crystal	space group	system	method	remark	result	experiment
As₂PY₃	Immm, no. 71	-	SCAN	-	DOS near EF (about ±0.4 eV) 0.095 states/eV per atom	-
orthorhombic CoTe2	Pnnm	(010) surface, 12.6 Å film	MACE-MPA-0 (machine-learned potential)	-	surface energy 0.34 J/m2	-
cubic aluminum arsenide	-	neutral interstitial lithium (Liᵢ), 54-site supercell, μ_Al at the Al-rich limit	r²SCAN	-	formation energy 0.39 eV	-
HfGa2-type Al₂Ti(001) surface	-	film thickness 18.1 Å	GGA-PBE	-	DOS near EF (about ±0.2 eV) 0.433 states/eV per atom	-
NbRu₂Ta(110) surface	P4/mmm, no. 123	film thickness 8.7 Å	GGA-PBEsol	doubtful: it includes the strain energy of another functional's geometry	surface energy 2.73 J/m2	-
Bi₂Sb₄Se₃Te₆	C2/m, no. 12	-	PET-OMat-S+D3(BJ) (machine-learned potential)	-	min. optical phonon freq. at Γ (imag. as negative) 34.12 cm⁻¹	-
CdO₂Zn	Cm, no. 8	-	HSE	-	computed Eg 1.54 eV	-
NaCdSb	Pnma	(010) surface, 9.4 Å film	LDA	doubtful: it includes the strain energy of another functional's geometry	surface energy 0.48 J/m2	-
O₈TiZr₃	Fmm2, no. 42	nitrogen incorporated on the oxygen sublattice (NO) (3-fold site), on 1 of 16 sublattice sites	SevenNet-0 (machine-learned potential)	-	energy of substitution 5.04 eV	-
Ge₅HfN₈	I4̄, no. 82	neutral vacant nitrogen site (VN) (next to 3 Ge), 28 atoms per supercell	GGA-PBE	doubtful: the moment doesn't fit the electron count, so bands are partly filled on this k-mesh	total magnetization of the cell 0.533 μB; highest spin moment of any atom 0.164 μB	-
ClINi	R3m, no. 160	-	LDA	-	V/N 22.3 A^3/atom	-
monoclinic ZrO2	P21/c	(010) surface, 5.2 Å film	rigid-ion Morse (force field)	-	surface energy 3.77 J/m2	ZrO2 (monoclinic, P21/c): mean surface energy = 1.9 J/m² (surface enthalpy, derived from calorimetric data)
B20 RhSi	P213	Sb substituting for Si, 1 in 16	GGA-PBE	doubtful	energy of substitution 1.85 eV	-
Ga₂InO₆Sc	P3̄m1, no. 164	neutral vacant oxygen site (VO) (next to 1 Ga and 3 Sc), 30 atoms per supercell	GGA-PBEsol	-	average outward relaxation of the first-neighbor shell around the defect -0.056 angstrom; maximum displacement of a host atom from its unrelaxed position 0.616 angstrom	-
Co₂FeSi	Fm3̄m, no. 225	-	GGA-PBEsol	-	Fermi-surface average of vF 2.670 10⁵ m/s; highest spin moment of any atom 2.667 μB	ordered moment = 2.6 μB (L2_1 full Heusler, for Fe, 300 K, XMCD at L2)
CrB-type nickel monoboride(001) surface	-	film thickness 4.5 Å	GGA-PBE	-	work function Φ 5.12 eV	-